| Crystal | Symmetry | Theory | Remark | ΔH_f [eV atom⁻¹] | lab value |
|---|---|---|---|---|---|
| AuSnSb | F-43m, cubic | PBEsol+D3 | - | 0.0 | - |
| Ru2Al2Ge | P-3m1 | BEEF-vdW | - | -0.4 | - |
| Cu2MnSiSe4 | I-42m, tetragonal | SCAN | doubtful: it includes the strain energy of another functional's geometry | -0.5 | - |
| ordered TiPtCuIn0.5Al0.5 | P-4m2, tetragonal | r2SCAN | - | -0.7 | - |
| InSeF | P63mc, hexagonal | SCAN | - | -1.5 | - |
| ordered In0.8Al0.2P | R3m, rhombohedral | r2SCAN+SOC | - | -0.4 | - |
| ordered Nb0.5Ta1.5Ru | Amm2, orthorhombic | r2SCAN | - | -0.3 | - |
| CaAu2GeS2Se2 | C2, monoclinic | r2SCAN | - | -0.7 | - |
| MoSnS3Se | C2/m | PBEsol | - | -0.4 | - |
| Y2CuIn | P4/mmm, tetragonal | PET-OMAD-S (machine-learned potential) | - | -0.4 | - |
| NbPtSi | P4/nmm, tetragonal | rMS-RPBEl | - | -0.7 | - |
| Zr3Ru | Immm | PET-OMat-S (machine-learned potential) | - | -0.3 | - |
| AgAl2B6 | P6/mmm, hexagonal | LDA | doubtful: it includes the strain energy of another functional's geometry | 0.2 | - |
| LiCuGa2S4 | I-4, tetragonal | PBEsol+D3(BJ) | doubtful: it includes the strain energy of another functional's geometry | -0.9 | - |
| KLiHgF6 | P312, trigonal | r2SCAN | - | -1.9 | - |
| InBNAs | R3m, rhombohedral | r2SCAN | - | 0.2 | - |
| vacancy-ordered double perovskite cesium hexachlorotellurate(IV) | Fm-3m, cubic | SCAN | - | -1.6 | - |
| Cu3BiSe4 | C2/m, monoclinic | r2SCAN | - | -0.2 | - |
| GaSe (gallium monoselenide) | Fm-3m, cubic | LDA | - | -0.4 | GaSe (phase not stated): formation enthalpy = -35 kcal/mol (298 K, combustion calorimetry) |
| Ti4AlSiC2 | P-6m2, hexagonal | MACE-MPA-0 (machine-learned potential) | - | -0.8 | - |
| V6Mn4CoPd | I4/mmm, tetragonal | LDA | doubtful: it includes the strain energy of another functional's geometry | -0.2 | - |
| RbGaF3 | P-1, triclinic | PBEsol+D3(BJ) | doubtful: it includes the strain energy of another functional's geometry | -2.6 | - |
| ReAlSn | P4/nmm, tetragonal | LDA | doubtful: it includes the strain energy of another functional's geometry | 0.0 | - |
| TaPtGa | P63/mmc | PBEsol | - | -0.5 | - |
| BaSrAlTaO6 | F-43m, cubic | PBEsol | - | -3.1 | - |
| TiAu2Zn | Fm-3m, cubic | revTPSS | - | -0.4 | - |
| LiHg2TlSeS3 | Cm, monoclinic | r2SCAN | - | -0.5 | - |
| CsZnScF6 | P312, trigonal | r2SCAN+SOC | - | -3.4 | - |
| Cs2AuInH6 | Cm, monoclinic | PBEsol | - | -0.1 | - |
| NaO4Cl | I-42m, tetragonal | MACE-MPA-0 (machine-learned potential) | - | -0.8 | NaO4Cl (Cmcm): formation enthalpy = -383.3 kJ/mol, or -0.6621 eV/atom (298.15 K, evaluated thermochemical table) |
| MgTaPt2 | P4/mmm | LDA | - | -0.8 | - |
| TaMoNiAl | F-43m, cubic | PBEsol | - | -0.1 | - |